{"formula": "hexagonal SnZnSeTe", "sg": "P6_3mc", "xc": "r2SCAN+rVV10", "calculated E_g^dir [eV]": 1.003}
{"formula": "tetragonal ordered CdS0.5Te0.5", "sg": "P-4m2", "xc": "HSE", "calculated E_g^dir [eV]": 1.362}
{"formula": "monoclinic CaSF6", "sg": "C2", "xc": "HISS+SOC", "calculated E_g^dir [eV]": 7.726}
{"formula": "orthorhombic Zn2Cd3SSe4", "sg": "Imm2", "case": "(001) plane strained biaxially by -0.75%", "xc": "HSE", "calculated E_g^dir [eV]": 1.826, "energy relative to the unstrained structure [meV/atom]": 0.539, "average in-plane stress (tensile positive) [GPa]": -0.448}
{"formula": "cubic double perovskite strontium aluminum niobate", "case": "uniaxial [111] strain of +1.5%", "xc": "GGA-PBEsol", "calculated E_g^dir [eV]": 3.000}
{"formula": "NbIrSn", "sg": "F-43m", "case": "-1.6% biaxial strain in the (001) plane", "xc": "DD-r2SCANH", "calculated E_g^dir [eV]": 1.444}
{"formula": "NaCl2", "sg": "C2/m", "xc": "BEEF-vdW", "calculated E_g^dir [eV]": 2.684}
{"formula": "monoclinic TiSi3O8", "sg": "C2/m", "xc": "HSE", "calculated E_g^dir [eV]": 3.564}
{"formula": "rhombohedral Mg2Zn3SSe4", "sg": "R3m", "xc": "r²SCAN", "calculated E_g^dir [eV]": 2.162}
{"formula": "trigonal ScTlGeBr6", "sg": "P312", "xc": "r²SCAN", "calculated E_g^dir [eV]": 2.924}
{"formula": "OsSi4As4", "sg": "P1", "xc": "PBE0+SOC", "calculated E_g^dir [eV]": 2.860}
{"formula": "monoclinic Be2F3I", "sg": "Cm", "xc": "r2SCAN+rVV10", "calculated E_g^dir [eV]": 5.451}
{"formula": "rhombohedral BaTiO3", "sg": "R3m", "case": "+1.5% uniaxial strain along [11-20]", "xc": "GGA-PBEsol", "calculated E_g^dir [eV]": 2.611, "lab value": "unstrained BaTiO3 (tetragonal, P4mm): smallest direct gap = 3.13 eV (single crystal, 298 K, from k^2 extrapolation, optical absorption edge)"}
{"formula": "monoclinic Cs2SrMg2S4", "sg": "C2/m", "case": "under biaxial strain of +1.6% in the (001) plane, other dimensions fixed", "xc": "TASK", "calculated E_g^dir [eV]": 4.963}
{"formula": "orthorhombic CsBrF2", "sg": "Pnnm", "case": "under biaxial strain of +1.5% in the (010) plane, other dimensions fixed", "xc": "GW (G₀W₀@HSE06)", "calculated E_g^dir [eV]": 8.237}
{"formula": "PbBrI", "sg": "R-3m", "case": "-2% biaxial strain in the (0001) plane", "xc": "HSE12s", "calculated E_g^dir [eV]": 2.821}
{"formula": "rhombohedral Zn2AlBiO6", "sg": "R3", "xc": "HSE", "calculated E_g^dir [eV]": 2.822, "hole effective mass m_h* harmonically averaged over directions [m_0]": 1.818}
{"formula": "rhombohedral ordered K0.2Na0.8I", "sg": "R-3m", "xc": "r²SCAN", "calculated E_g^dir [eV]": 4.407}
{"formula": "orthorhombic GaAl2B2P5", "sg": "Imm2", "case": "in the unit cell of GaAl2B2As5", "xc": "HSE", "calculated E_g^dir [eV]": 1.505}
{"formula": "rock-salt ZnO", "sg": "Fm-3m", "case": "-0.75% uniaxial strain along [001]", "xc": "GGA-PBEsol", "calculated E_g^dir [eV]": 2.321, "lab value": "unstrained ZnO (P63mc): band gap = 3.37 eV (300 K)"}
{"formula": "CrVO4-type GaPO4", "sg": "Cmcm", "xc": "HSE", "calculated E_g^dir [eV]": 5.573, "lab value": "GaPO4 (P3121): band gap = 7.1 eV"}
{"formula": "monoclinic germanium tetrahydride (GeH4)", "sg": "C2/c", "case": "at a pressure of 8 GPa", "xc": "rMGGAC", "calculated E_g^dir [eV]": 5.415}
{"formula": "monoclinic indium niobate (InNbO4)", "sg": "C2/m", "case": "in the unit cell of GaNbO4", "xc": "GGA-PBEsol", "calculated E_g^dir [eV]": 3.931}
{"formula": "rhombohedral MgCaO2", "sg": "R-3m", "xc": "HSE", "calculated E_g^dir [eV]": 6.011}
{"formula": "NaCaCoH6", "sg": "F-43m", "xc": "GW (G₀W₀@HSE06)", "calculated E_g^dir [eV]": 4.575}
{"formula": "monoclinic BF2", "sg": "P2_1/c", "xc": "PBE0", "calculated E_g^dir [eV]": 7.605}
{"formula": "tetragonal Cs2AuI", "sg": "P4/mmm", "xc": "HSE", "calculated E_g^dir [eV]": 3.274}
{"formula": "tetragonal AgCd2AlSe4", "sg": "I-42m", "xc": "LDA", "calculated E_g^dir [eV]": 0.683}
{"formula": "tetragonal strontium thioaluminate (SrAl2S4)", "sg": "I422", "xc": "r2SCAN+D3(BJ)", "calculated E_g^dir [eV]": 4.407}
{"formula": "B4PAsSb2", "sg": "R3m", "case": "+0.5% uniaxial strain along [11-20]", "xc": "DSH", "calculated E_g^dir [eV]": 1.935}
{"formula": "cubic CsRb2Bi", "sg": "Fm-3m", "xc": "HSE12s", "calculated E_g^dir [eV]": 0.818}
{"formula": "BaSrZnAs2", "sg": "Cmc21", "xc": "HSE12s+SOC", "calculated E_g^dir [eV]": 1.069, "hole effective mass m_h* harmonically averaged over directions [m_0]": 0.275}